Simulation summary

LiAlTiO4 (Imma) / r2SCANh / ε_∞ 3.75 / min ω_opt(Γ) -21 cm⁻¹ / maximum zone-center phonon frequency with LO-TO splitting 817 cm⁻¹
HgGa2P3H3Te (Cmc2_1) / HSEsol / ε_∞ 7.20 / min ω_opt(Γ) 36 cm⁻¹ / maximum zone-center phonon frequency with LO-TO splitting 2415 cm⁻¹
CaScAsF2 (P6_3mc) / DFT-r2SCAN / ε_∞ 5.99 / min ω_opt(Γ) 71 cm⁻¹ / maximum zone-center phonon frequency with LO-TO splitting 467 cm⁻¹ / frequency of the softest polar mode 125 cm⁻¹ / static birefringence Δn(0) 1.44
rocksalt PbTe (Fm-3m) / DFT-r2SCAN / ε_∞ 23.30; vs experiment: electronic permittivity 32.8
NiV2O6 (P2_1/c) / HSE06, on the structure from r2SCAN / ε_∞ 6.05
MgAl4HfN6 (Cm) / DFT-r2SCAN / ε_∞ 4.69 / min ω_opt(Γ) 182 cm⁻¹ / maximum zone-center phonon frequency with LO-TO splitting 887 cm⁻¹ / mean polar phonon frequency 514 cm⁻¹
Bi3S4Cl (P2_1/m) / DFT-r2SCAN / ε_∞ 6.98 / min ω_opt(Γ) 15 cm⁻¹ / maximum zone-center phonon frequency with LO-TO splitting 288 cm⁻¹ / mean polar phonon frequency 67 cm⁻¹
SrClF3 (P-6m2) / PBE0 / ε_∞ 2.20 / min ω_opt(Γ) -13 cm⁻¹ / maximum zone-center phonon frequency with LO-TO splitting 601 cm⁻¹